Simulation summary

Hf4Os2Al3In3 (space group P-6m2), 1 + 1 superlattice
functional: DFT-r2SCAN
ΔEf: -0.32 eV atom⁻¹

B11 TiAg (space group P4/nmm, tetragonal)
functional: RPA@r2SCAN
ΔEf: -0.05 eV atom⁻¹
experiment: formation enthalpy -3.199 kJ/mol (powder, direct synthesis calorimetry)

BaSrCaSnO (space group Pmmm, orthorhombic), 1 + 1 superlattice
functional: DFT-PBEsol
ΔEf: -1.54 eV atom⁻¹

Pt10CdIn (space group Cmmm, orthorhombic), 2 + 2 superlattice
functional: SevenNet-0 (machine-learned potential)
ΔEf: -0.14 eV atom⁻¹

SrCaMgH6 (space group P-3m1), 2 + 2 superlattice
functional: PET-OMat-S (machine-learned potential)
ΔEf: -0.43 eV atom⁻¹

cubic potassium cadmium trifluoride (space group Pm-3m, cubic)
functional: BLYP+D3(BJ)
remark: doubtful: it includes the strain energy of another functional's geometry
ΔEf: -2.65 eV atom⁻¹

Si2Ge2N4SO (space group Cm, monoclinic), 1 + 1 superlattice
functional: DFT-HSE06
remark: doubtful: two programs disagree under PBEsol
ΔEf: -0.85 eV atom⁻¹

Ta6WIr5 (space group Cmmm, orthorhombic)
functional: r2SCAN+SOC
remark: doubtful: it includes the strain energy of another functional's geometry
ΔEf: -0.46 eV atom⁻¹

Mg3ZnSe2S2 (space group Cmm2, orthorhombic), 1 + 1 superlattice
functional: DFT-HSE06
ΔEf: -1.32 eV atom⁻¹

CaScCuSe3 (space group P21/m, monoclinic)
functional: PET-OMat-S (machine-learned potential)
ΔEf: -1.42 eV atom⁻¹

MgMnW2O8 (space group P2, monoclinic), 1 + 1 superlattice
functional: DFT-HSE06
remark: not the ground state
ΔEf: -2.30 eV atom⁻¹

SrCuP (space group P-6m2, hexagonal)
functional: PET-OMat-S (machine-learned potential)
ΔEf: -0.81 eV atom⁻¹